Simulation summary

TiCrO4 in Pmn21, +2.25% shear strain between [010] and [001] by MACE-MPA-0 (machine-learned potential) -> E_strain 1.005 meV/atom, shear stress component 1.225 GPa
ordered AlP0.25As0.75 in P-4m2 by DFT-PBEsol -> volume 22.3 Å³/atom
Ag2PbHfO4 in P-3m1 by MACE-MPA-0 (machine-learned potential) -> minimum optical phonon frequency ω_min at the Γ point (imaginary modes negative) 11.43 cm-1
MnFe2Ni3 in P4/mmm, -0.5% biaxial strain in the (001) plane by MACE-MPA-0 (machine-learned potential) -> E_strain 0.315 meV/atom, average in-plane normal stress (+ tensile, − compressive) -0.889 GPa
GeSi2 in P3m1 by MACE-MPA-0 (machine-learned potential) -> volume 21.4 Å³/atom
Zn4GeSiO8 in P3m1 by SevenNet-0 (machine-learned potential) -> volume 11.4 Å³/atom
molybdenum phosphide in P-6m2 by AM05 -> volume 14.1 Å³/atom [measured: volume = 14.35 Å³/atom (diffraction)]
KTlI2 in P-3m1 by PET-MAD-S 1.6 (machine-learned potential) -> G_Hill 5.69 GPa, aggregate Young's modulus Y (VRH) 14.91 GPa, elastic modulus C11 16.87 GPa, elastic modulus C12 10.54 GPa, elastic modulus C13 10.58 GPa, elastic modulus C33 21.95 GPa
SnSi3Ge4 in Amm2 by DFT-PBE -> unit-cell parameter a 4.061 Å, lattice parameter b 8.139 Å, c 11.51 Å, mass density 4.308 g cm⁻³, mean nearest-neighbour distance 2.451 Å, shortest center-to-vertex distance in the Ge coordination polyhedron 2.401 Å
SnGe2O6 in C2, -2.4% biaxial strain in the (001) plane by TPSS -> calculated E_gap 2.65 eV
Mg5Pb in R32 by DFT-PBEsol -> mass density 3.905 g cm⁻³, mean nearest-neighbour distance 3.185 Å, unit-cell parameter a 5.570 Å, c 15.61 Å, avg. NN distance at the Pb site (12 neighbors) 3.209 Å
strontium stannate in Imma by DFT-PBE (remark: without LO-TO splitting) -> highest optical phonon frequency at Γ 694 cm-1
GeSb2SeTe3, two-dimensional structure, +1% uniaxial strain along a shortest lattice vector, other dimensions held by DFT-HSE06 (remark: doubtful: the step to a band edge, which was taken from another method's bands, may not hold here) -> ionisation energy 5.28 eV
PdTe2 in P-3m1, +3.6% biaxial strain in the (0001) plane by DFT-PBEsol -> minimum optical phonon frequency ω_min at the Γ point (imaginary modes negative) 63.55 cm-1
indium monoselenide in I4/mcm, on the lattice of InTe by r2SCAN+SOC -> minimum optical phonon frequency ω_min at the Γ point (imaginary modes negative) -45.73 cm-1
CsCl-type rhodium aluminide by MS2 -> elastic Debye temperature θD 506.3 K